* tetragonal HfO2: r²SCAN formation energy -3.75 eV/atom [observed: HfO2 (monoclinic, P21/c): formation enthalpy = -1145 kJ/mol, or -3.956 eV/atom]
* VTaC2 in P4/mmm: LDA formation energy -0.53 eV/atom
* NbPO5 in Cc, No. 9: optB88-vdW (remark: doubtful: it includes the strain energy of another functional's geometry) formation energy -2.40 eV/atom
* HfTiO4 in P-421m, No. 113: r²SCAN formation energy -3.52 eV/atom [observed: HfTiO4 (orthorhombic alpha-PbO2 type, disordered, Pbcn): formation enthalpy = -2034 kJ/mol (powder, 298 K, oxide-melt solution calorimetry with tabulated oxide enthalpies)]
* GaN in P63/mmc: GGA-PBE (remark: doubtful: it includes the strain energy of another functional's geometry) formation energy 0.16 eV/atom [observed: GaN (P63mc): formation enthalpy = -100 kJ/mol]
* In2GaSb3 in P-3m1, No. 164: MACE-MPA-0 (machine-learned potential) formation energy 0.02 eV/atom
* Nb3TaSi8 in C222: PET-OMat-S (machine-learned potential) formation energy -0.53 eV/atom
* half-Heusler ScPtSb: GGA-PBEsol formation energy -1.19 eV/atom
* ZrTiSn2S8 in C2/m, No. 12: GGA-PBEsol formation energy -0.89 eV/atom
* Zr2SnGeO8 in Cmm2: GGA-PBEsol formation energy -2.57 eV/atom
* GeC5Si2 in Cm, No. 8: GGA-PBE formation energy 0.27 eV/atom
* Ga2AlAs3 in Cm, No. 8, Cm configuration, 50% heteroatomic pairs: GGA-PBEsol formation energy -0.35 eV/atom